Formula	Symmetry	Case	measured	Functional	Remark	Result
rhombohedral VFeF₆	No. 148	-2% biaxial strain parallel to (0001)	-	HSE12	-	magnetic moment 0.38 μB per atom
Rb2SnCl6	P-3m1	-	Rb2SnCl6 (Fm-3m): optical gap = 4.42 eV (powder, diffuse reflectance)	DD-RSH-CAM	-	calculated VBM–CBM gap 6.31 eV
InAl3As2Sb2	R3m	-	-	LAK	doubtful: it includes the strain energy of another functional's geometry	E_form -0.35 eV per atom
In5PAs3Sb	Imm2	-	-	AK13	-	average electron effective mass 0.05 m_0
rhombohedral Fr₂BaPbF₆	No. 146	-	-	DFT (PBEsol)	-	transverse elastic wave velocity in the polycrystal 1.209 km/s; Debye temperature from elastic constants 141.8 K
cubic GaAl₃As₄	No. 215	-1.5% biaxial strain parallel to (001)	-	DFT (r2SCAN)	without LO-TO splitting	highest optical phonon frequency at Γ 391 1/cm
tetragonal AgFeSb	No. 129	-	-	DFT (r2SCAN)	-	E_form 0.15 eV per atom
trigonal AsP	No. 164	under an applied pressure of 6 GPa	P0.5As0.5 (alloy, Cmce) at ambient pressure: band gap = 0.26 eV (absorption edge from polarised infrared reflection)	DFT-LDA	-	calculated VBM–CBM gap 0.00 eV
rhombohedral In₅Ga₂P₅As₂	No. 160	under an applied pressure of 2 GPa	-	DFT (PBEsol)	-	lowest zone-centre optic mode frequency (negative when imaginary) 28.75 1/cm
monoclinic GaAlB₂N₄	No. 6	-1.5% biaxial strain parallel to (010)	-	LAK	-	volume per atom 8.2 Å³/atom
tetragonal TiRh₂Ga	No. 139	-	-	hybrid DFT (HSE06)	-	Debye temperature from elastic constants 455.6 K
rhombohedral TaS₂	No. 166	-1.6% biaxial strain parallel to (0001)	unstrained TaS2 (Fmm2): volume = 35.06 Å³/atom (diffraction)	r²SCAN+rVV10	-	volume per atom 19.4 Å³/atom
tetragonal Zr₂AgZn	No. 123	-	-	rev-vdW-DF2	without LO-TO splitting	highest optical phonon frequency at Γ 184 1/cm
tetragonal CoNi₂Ga	No. 123	-	-	PBEsol+DMFT	-	largest long-lived d-shell local moment in the paramagnetic state 1.176 μB; largest equal-time local magnetic moment of any d shell 1.670 μB; effective mass enhancement 3.098
ScPdAu	I4mm	-	-	hybrid DFT (HSE06)	-	DOS within ~0.4 eV of EF 0.427 states/eV per atom
tetragonal CaAl₂Se₄	No. 97	-	-	DFT (PBEsol)	doubtful	hole eff. mass (directional harmonic avg.) 0.613 m_0